[r2SCAN] Ba2BiTaO6 (P4/mmm, No. 123): DOS near EF (about ±0.2 eV) = 0.100 states/eV per atom
[revTPSS] TaHf2N3 (Cm): DOS near EF (about ±0.2 eV) = 0.497 states/eV per atom
[optB86b-vdW] Pd4SiGe (P-6m2): DOS near EF (about ±0.2 eV) = 0.481 states/eV per atom
[PBE] PtNi2 (I4/mmm, No. 139): DOS near EF (about ±0.2 eV) = 1.562 states/eV per atom, mean carrier speed at the Fermi energy = 2.862 10⁵ m/s, spin polarization near EF = -70.81 %, maximum site-projected spin moment = 0.747 μ_B
[rev-vdW-DF2] AlNbP2Cl2 (P2/m, No. 10): DOS near EF (about ±0.2 eV) = 0.440 states/eV per atom
[PBEsol] TaVSe5 (I4mm, No. 107), in the unit cell of TaNbSe5: DOS near EF (about ±0.2 eV) = 0.604 states/eV per atom, spin polarization near EF = 37.18 %, maximum site-projected spin moment = 0.897 μ_B
[PBEsol] Ru4N (Pm-3m, No. 221), in the unit cell of Fe4N: DOS near EF (about ±0.2 eV) = 0.723 states/eV per atom
[PBE] NiPt (P3m1, No. 156), -1.6% (11-20) biaxial strain: DOS near EF (about ±0.2 eV) = 1.514 states/eV per atom, spin polarization near EF = -59.90 %, maximum site-projected spin moment = 0.800 μ_B, E_strain = 7.965 meV atom⁻¹, average in-plane stress (tensile positive) = -5.801 GPa [experiment: unstrained Ni0.5Pt0.5 (alloy, Fm-3m): ordered moment = 0.28 μB (for Ni, magnetic diffuse neutron scattering)]
[PBE] AuGaTe2 (P4/nmm), +3% biaxial strain in the (001) plane, other dimensions held: DOS near EF (about ±0.2 eV) = 0.474 states/eV per atom, average in-plane stress (tensile positive) = 3.681 GPa
[r2SCAN] MnFePd6 (Fm-3m, No. 225): DOS near EF (about ±0.2 eV) = 0.614 states/eV per atom, spin polarization near EF = -42.89 %, G_VRH = 65.83 GPa, E_VRH = 175.5 GPa, C11 = 228.7 GPa, C12 = 148.6 GPa
[PBE] LaNiSnH2 (P6_3/mmc, No. 194), [0001] axis strained by +3%, remaining dimensions unchanged: DOS near EF (about ±0.2 eV) = 0.401 states/eV per atom, E_strain = 4.349 meV atom⁻¹, longitudinal stress in uniaxial tension (+) or compression (−) = 2.923 GPa
[vdW-DF-cx] Pb2NiSe2Te (P3m1, No. 156): DOS near EF (about ±0.2 eV) = 0.541 states/eV per atom
[MS2] TiTaNb2Ru4 (Amm2), at 2 GPa: DOS near EF (about ±0.2 eV) = 0.921 states/eV per atom
[PBE] K2AgRuF6 (Fm-3m): DOS near EF (about ±0.2 eV) = 0.762 states/eV per atom, spin polarization near EF = -100 %, maximum site-projected spin moment = 0.821 μ_B
[optB88-vdW] Pt4Co2Ge3 (Amm2): DOS near EF (about ±0.2 eV) = 0.704 states/eV per atom, spin polarization near EF = -39.38 %, maximum site-projected spin moment = 0.694 μ_B
[LDA] NbAg3 (Pm-3m), on the lattice of VAg3: DOS near EF (about ±0.2 eV) = 2.073 states/eV per atom, mean carrier speed at the Fermi energy = 1.815 10⁵ m/s